{"compound": "Pb₂BiTaS₆", "space_group": "No. 12", "method": "SevenNet-l3i5 (machine-learned potential)", "bulk modulus B [GPa]": 53}
{"compound": "MgCdZnO3", "space_group": "P3m1", "method": "GGA-PBEsol", "bulk modulus B [GPa]": 119}
{"compound": "MnCuZnAl", "space_group": "No. 99", "method": "PET-OMat-S (machine-learned potential)", "bulk modulus B [GPa]": 117}
{"compound": "marcasite FeS₂", "space_group": "No. 58", "method": "r²SCAN", "bulk modulus B [GPa]": 155, "observed": "bulk modulus = 146.5 GPa (powder, high-pressure X-ray diffraction)"}
{"compound": "Sn₃Si₃N₈", "space_group": "No. 146", "method": "PET-OMAD-S (machine-learned potential)", "bulk modulus B [GPa]": 173}
{"compound": "Pd", "space_group": "No. 225", "method": "GGA-PBE", "bulk modulus B [GPa]": 168, "observed": "bulk modulus = 180 GPa (fcc)"}
{"compound": "Ta₂W₃", "space_group": "No. 12", "method": "MACE-MPA-0 (machine-learned potential)", "bulk modulus B [GPa]": 306}
{"compound": "LiPtGa₂", "space_group": "No. 225", "method": "r²SCAN", "bulk modulus B [GPa]": 117}
{"compound": "rock-salt PbTe", "space_group": "Fm-3m", "method": "GGA-PBE", "bulk modulus B [GPa]": 39, "observed": "bulk modulus = 39.8 GPa"}
{"compound": "Si₂As₂O", "space_group": "No. 36", "method": "SevenNet-l3i5 (machine-learned potential)", "bulk modulus B [GPa]": 30}
{"compound": "cubic BaTiO₃", "space_group": "No. 221", "method": "GGA-PBE", "bulk modulus B [GPa]": 163, "observed": "bulk modulus = 200 GPa (cubic perovskite)"}
{"compound": "Be", "space_group": "No. 194", "method": "PET-OMAD-S (machine-learned potential)", "bulk modulus B [GPa]": 119, "observed": "bulk modulus = 112 GPa (hcp, single crystal, ultrasonic)"}
{"compound": "Ba₂TiPbO₆", "space_group": "No. 225", "method": "WC", "bulk modulus B [GPa]": 150}
{"compound": "B₂NP", "space_group": "No. 156", "method": "GGA-PBE", "bulk modulus B [GPa]": 214}
{"compound": "kappa-Fe3AlC", "space_group": "Pm-3m", "method": "MACE-MPA-0 (machine-learned potential)", "bulk modulus B [GPa]": 215}
{"compound": "fcc Ir", "method": "GGA-PBEsol", "bulk modulus B [GPa]": 391, "observed": "bulk modulus = 355 GPa (fcc)"}
{"compound": "Ag2PbPI", "space_group": "P3m1", "method": "rev-vdW-DF2", "bulk modulus B [GPa]": 41}
{"compound": "LiCaAlAs₂", "space_group": "No. 47", "method": "PET-OMat-S (machine-learned potential)", "bulk modulus B [GPa]": 35}
{"compound": "Sc₂GaAl₂N₅", "space_group": "No. 12", "method": "PET-MAD-S 1.6+D3(BJ) (machine-learned potential)", "bulk modulus B [GPa]": 229}
{"compound": "body-centered cubic Nb", "method": "GGA-PBE", "bulk modulus B [GPa]": 168, "observed": "bulk modulus = 170.3 GPa (bcc, polycrystal, 298 K)"}
{"compound": "ThZr₂O₆", "space_group": "No. 162", "method": "GGA-PBEsol", "bulk modulus B [GPa]": 169}
{"compound": "BaZrO₃", "space_group": "No. 65", "system": "on the lattice of PbZrO3", "method": "GGA-PBEsol", "bulk modulus B [GPa]": 171}
{"compound": "YLuO3", "space_group": "P-3m1", "method": "GGA-PBEsol", "bulk modulus B [GPa]": 160}
{"compound": "HfCrN₂", "space_group": "No. 25", "method": "PET-OMat-S (machine-learned potential)", "bulk modulus B [GPa]": 230}
{"compound": "Na₂PNO₆", "space_group": "No. 6", "method": "SevenNet-0 (machine-learned potential)", "bulk modulus B [GPa]": 15}
{"compound": "Au", "space_group": "No. 225", "method": "GGA-PBEsol", "bulk modulus B [GPa]": 177, "observed": "bulk modulus = 180 GPa (fcc)"}
{"compound": "CeLiBi", "space_group": "No. 216", "method": "PET-OMat-S (machine-learned potential)", "bulk modulus B [GPa]": 47}
{"compound": "CuGa₂Al₃O₈", "space_group": "No. 1", "method": "MACE-MPA-0 (machine-learned potential)", "remark": "doubtful", "bulk modulus B [GPa]": 170}
{"compound": "NaMgBi", "space_group": "No. 129", "method": "AM05", "bulk modulus B [GPa]": 24}
{"compound": "AlCo", "space_group": "Pm-3m", "system": "on the lattice of TiCo", "method": "r²SCAN", "bulk modulus B [GPa]": 62, "observed": "unstrained AlCo (Pm-3m): bulk modulus = 162 GPa"}
{"compound": "YScGaN₃", "space_group": "No. 156", "method": "PET-OMat-S (machine-learned potential)", "bulk modulus B [GPa]": 174}
{"compound": "Al2PAs", "space_group": "P3m1", "method": "PET-OMat-S+D3(BJ) (machine-learned potential)", "bulk modulus B [GPa]": 80}